DFT results

crystal; space group; system; method; remark; result; experimental value
GeBi3SbTe7; P3m1; I_{Te} center (site 6 of 7), 1/21 substitution; rev-vdW-DF2; -; "lattice parameter along the a axis 4.407 Å; cell parameter along the c axis 23.61 Å; average distance from the dopant site to its 3 nearest neighbors 3.260 Å; volume change per atom 1.042 %"; -
Ge2Bi3SbTe8; Pm; free-standing 2D crystal, thickness 1 layer; DFT-LDA; -; valence band maximum below the vacuum level 5.3 eV; -
AlIn3Sb2As2; Cmm2; -; MACE-MPA-0 (machine-learned potential); -; "G_Hill 20.13 GPa; modulus of elasticity (Hill average) 53.01 GPa; largest normal-mode wavenumber at the simulation cell's Brillouin-zone center 300.4 cm-1; mixing enthalpy with respect to P-43m AlIn3As4 and P-43m AlIn3Sb4 18.80 meV/atom; ν (Hill average) 0.317; estimated Vickers hardness (empirical correlation) 3.040 GPa"; -
Sc5Ta5Ge6; Pm; Va_{Ge}[0] center (site 1 of 6), supercell of 32 atoms; r2SCAN meta-GGA; -; DOS within ~0.4 eV of E_F 0.603 states/eV per atom; -
B1 ZnO; -; (1 1 0) slab, 9.0 Å thin film; rigid-ion Morse (force field); -; E_surf 1.9 J/m²; -
CoNiSi4; R-3m; Ir substituting for Ni, 1 in 4; DFT (PBE); doubtful: it includes the strain energy of another functional's geometry; substitutional energy 0.0 eV; -
Hf3S4Se2; C2/m; sheet, 1 layer; rev-vdW-DF2; doubtful; CBM effective mass 0.40 m_0; -
W; Im-3m; (3 1 1) slab, 3.8 Å thin film; DFT (PBE); -; theoretical energy gap 0.0 eV; bulk W (Im-3m): band gap = 0 eV (a metal, no gap)